Crystal	Space group	Case	measured	Functional	Remark	Computed Eg [eV]
zinc-blende InP	F-43m	(110) surface, 4.2 Å film	bulk InP (sphalerite, F-43m): band gap 1.35 eV (at Γ)	HSE06@PBE	-	2.45
trigonal ordered Cd0.5Hg0.5S0.5Se0.5(11-20) surface	#156	8.4-Å-thick slab	-	HSE06 hybrid DFT	-	2.16
corundum-type In2O3	-	-	band gap 3.0 eV (corundum type, approximate)	HSE06@PBE	-	2.41
Ti2Pt2GeSi	R3m	(11-20) surface, 8.3 Å film	-	r²SCANh	doubtful: the step to a band edge, which was taken from another method's bands, may not hold here	0.50
orthorhombic ordered Sn0.5Si0.5O2	#65	-	-	DFT (PBE)	-	1.84
rhombohedral ZnGeBr6	#146	two-dimensional (2D) nanosheet, 1-layer-thick film	-	HSE06@PBE	-	2.48
triclinic SnSeS	#1	two-dimensional (2D) nanosheet, 1-layer-thick film	SnSeS (alloy, P-3m1): band gap 1.59 eV (nanostructure, diffuse reflectance)	DFT-LDA	-	1.01
rucklidgeite (PbBi2Te4)	R-3m	sheet, 2 layers	PbBi2Te4 (R-3m): band gap 0.23 eV (an indirect gap, at 17 K, by angle-resolved photoemission, on a single crystal)	r²SCAN+rVV10	-	0.80
orthorhombic Pb2LaNbS3O3	#25	-	-	DFT (PBEsol)	-	1.57
orthorhombic ordered Sn0.5Ge0.5O2(010) surface	#65	13.1-Å-thick slab	-	HSE06@PBE	-	2.52
PbSeO3	P21/m	sheet, 2 layers	bulk PbSeO3 (P21/m): band gap 3.17 eV	r²SCAN+rVV10	-	3.76
rhombohedral GeSb2Se4	#160	-	-	HSE03	doubtful: the step to a band edge, which was taken from another method's bands, may not hold here	0.30
orthorhombic TiGeSi(100) surface	#43	3.7-Å-thick slab	-	DFT (PBEsol)	-	0.00
Hf2SSe3	Pm	sheet, 1 layer	bulk Hf2SSe3 (alloy, P-3m1): band gap 1.35 eV (300 K, optical absorption edge)	PBE0@PBE	-	2.15
monoclinic Fe5Pt3Ni4	#6	-	-	DFT (PBEsol)	-	0.00
Mo2S3Se	P21/m	sheet, 1 layer	Mo2S3Se (alloy, P63/mmc): optical gap 1.79 eV (1 layer, photoluminescence)	HSE06@PBE	-	2.12
CdZnSe2	R3m	-	CdZnSe2 (alloy, F-43m): band gap 2.1 eV (experimental value quoted from Adachi's 2009 compilation)	HSE06 hybrid DFT	-	1.60
monoclinic ordered BiBr1.5I1.5	#8	two-dimensional (2D) nanosheet, 1-layer-thick film	-	PBE0@PBE	-	4.15
alpha-HgI2	P42/nmc	sheet, 3 layers	bulk HgI2 (P42/nmc): band gap 2.15 eV (298 K)	HSE06 hybrid DFT	-	2.22
rhombohedral Y2O3	#167	-	Y2O3 (Ia-3): band gap 5.6 eV (approximate)	DFT (PBE)	-	4.55
monoclinic SiS2	#14	-	-	PBE+D3(BJ)	-	2.92
wurtzite-derived ZnSiN2(100) surface	-	13.2-Å-thick slab	-	DFT (PBE)	-	2.00
tetragonal CaTiO3	I4/mcm	-	CaTiO3 (Pnma): band gap 3.6 eV (approximate)	r2SCAN meta-GGA	-	2.74
monoclinic ordered Mg0.5Zn0.5O(010) surface	#8	6.5-Å-thick slab	Mg0.5Zn0.5O (alloy): band gap 4.5 eV (film)	DFT-LDA	-	2.14